Calculations on kesterite CZSiS [I-4] with AM05 yield a cell volume per atom of 17.7 A^3/atom. As measured, Cu2ZnSiS4 (Pmn21) has a volume of 18.26 Å³/atom (296 K, diffraction). With PBEsol, we obtain for In4GaB2P7 [Imm2] (+3% biaxial strain parallel to (010)) a cell volume per atom of 20.8 A^3/atom. Calculations on Pt2Pd5 [C2/m] (-1% biaxial strain in the (001) plane) with r2SCAN yield a cell volume per atom of 15.0 A^3/atom. With HSE06+D3, we obtain for germanium disulphide [P42/nmc] (at p = 4 GPa) a cell volume per atom of 20.2 A^3/atom. As measured, GeS2 (I-42d) at ambient pressure has a volume of 22.88 Å³/atom (diffraction). With PET-OMat-S (machine-learned potential), we obtain for Mo3P2 [P4/mbm] a cell volume per atom of 14.1 A^3/atom. Calculations on Na2ZnSiTe4 [I-4] (at 2 GPa) with PBEsol yield a cell volume per atom of 28.7 A^3/atom. With PET-OMat-S (machine-learned potential), we obtain for Pd3Pt3Al8 [P2/m] a cell volume per atom of 16.6 A^3/atom. With r2SCAN, we obtain for Ba2Mg4CoPt [Amm2] (ordered, space group Amm2, 67% unlike pairs) a cell volume per atom of 27.3 A^3/atom. With r2SCAN, we obtain for In5GaP5As [Pmm2] a cell volume per atom of 25.2 A^3/atom. With r2SCAN, we obtain for Ge6Se5Te [C2/m] a cell volume per atom of 23.5 A^3/atom. Calculations on BaCaAl4O8 [Pm] (-0.75% biaxial strain parallel to (100)) with PET-OMat-S (machine-learned potential) yield a cell volume per atom of 11.6 A^3/atom. With LDA, we obtain for 3C-metallic silver (-0.75% biaxial strain parallel to (111)) (remark: doubtful: the k-mesh, or the interpolation on it, may be too coarse) a cell volume per atom of 16.2 A^3/atom. Experimentally, unstrained Ag (Fm-3m) has a volume of 17.05 Å³/atom (293 K, diffraction). Calculations on PdO2F2 [P-1] (at p = 0.5 GPa) with LDA (remark: doubtful: it relaxed to a cell whose proportions differ from the given one's by over 8%) yield a cell volume per atom of 11.2 A^3/atom. Calculations on Al2NAs [Pmma] with rev-vdW-DF2 yield a cell volume per atom of 15.6 A^3/atom. Calculations on FeCo3Ni4 [Immm] (-0.8% biaxial strain parallel to (100)) with r2SCAN yield a cell volume per atom of 10.7 A^3/atom. Calculations on Au7Ni2 [P-31m] (-0.5% uniaxial strain along [1-100]) with PBEsol yield a cell volume per atom of 15.7 A^3/atom. Calculations on L12 TiPd3 (-1.2% biaxial strain parallel to (111)) with mBEEF yield a cell volume per atom of 14.3 A^3/atom. Experiment gives unstrained TiPd3 (Pm-3m) a volume of 13.94 Å³/atom (diffraction). Calculations on MgAuSb [F-43m] (-2% biaxial strain parallel to (001)) with HSEsol yield a cell volume per atom of 21.7 A^3/atom. With r2SCAN+rVV10, we obtain for Pb4GeSe2Te3 [I4mm] a cell volume per atom of 31.0 A^3/atom. Calculations on Sn5HgSe6 [C2/m] with r2SCAN yield a cell volume per atom of 26.6 A^3/atom. Calculations on In3AlP2Sb2 [Amm2] (uniaxially strained by +2% along [100]) with r2SCAN yield a cell volume per atom of 29.0 A^3/atom. Calculations on Sn2Ta2O7 [C2/m] with r2SCAN yield a cell volume per atom of 14.0 A^3/atom. When Sn2Ta2O7 (Fd-3m) is measured, the volume is 13.08 Å³/atom (diffraction). Calculations on silicon(IV) oxide [P212121] (+2% biaxial strain parallel to (010)) with PBEsol yield a cell volume per atom of 15.6 A^3/atom. When unstrained SiO2 (P3221) is measured, the volume is 12.57 Å³/atom (diffraction). Calculations on CsVS2O8 [C2/m] with PBEsol yield a cell volume per atom of 15.4 A^3/atom.